Experiment gives Al2ZnS4 (Fd-3m) a volume of 17.88 Å³/atom (diffraction). When cubic spinel Al₂ZnS₄ is calculated with r2SCAN+rVV10, the V/N is 17.8 Å³/atom. We ran PBEsol against the same mixture on NaOs2P2 (I4/mmm) (compare: mixture) and found that its energy above the competing phase assemblage at the GGA-PBEsol level is 47 meV atom⁻¹. We ran r2SCAN+U on MnNi₂Br₆ (P3̄1m, No. 162) (remark: the magnetic order is undecided) and found that its max. atomic moment is 4.55 μ_B, its μ_0M_s is 0.00 T and its energy gain of the FM state over the most stable alternative spin configuration is -3 meV per magnetic atom. We ran r2SCAN on orthorhombic perovskite RhSrO₃ and found that its net magnetic moment μ is 0.20 Bohr magnetons per atom. When VTiAgS₄ (Imma, No. 74) is calculated with r2SCAN, the formation energy per atom is -1.10 eV atom⁻¹. We ran r2SCAN+rVV10 on VMnTe₂ (R3̄m, No. 166) and found that its calculated smallest direct gap is 0.72 eV. When IrLaTe (P2₁3, No. 198) is calculated with PBE, the V/N is 26.7 Å³/atom. We ran r2SCAN on TaMoB2 (Amm2) and found that its occupied Ta d-band center is -3.90 eV.